Compound; Symmetry; Case; Method; Remark; Highest zone-center phonon [cm-1]; experiment
orthorhombic Sn3Si2; No. 44; under uniaxial strain of +0.5% in the [010] direction; GGA-PBEsol; without LO-TO splitting; 376; -
B20 manganese silicide; No. 198; under biaxial strain of +2.25% in the (001) plane; HSE; "doubtful; without LO-TO splitting"; 393; unstrained MnSi (P213): highest zone-centre phonon = 452 cm⁻¹ (single crystal, 17 K, Raman scattering)
orthorhombic Rb2PtSe2; No. 71; under biaxial strain of +2.4% in the (100) plane; SOGGA; without LO-TO splitting; 224; -
tetragonal LiK3S2; No. 115; -; GAM; without LO-TO splitting; 253; -
rhombohedral Cd3Mg2S5; No. 160; -; r²SCAN; without LO-TO splitting; 377; -
triclinic BaAu2HfSe3S; No. 1; -; r²SCAN; without LO-TO splitting; 346; -
rhombohedral PdNiO2; No. 166; ε_biax = +1% in the (0001) plane, all other strains zero; HSE; without LO-TO splitting; 632; -
trigonal HfSeTe; No. 156; under 1.5 GPa; rVV10; without LO-TO splitting; 197; -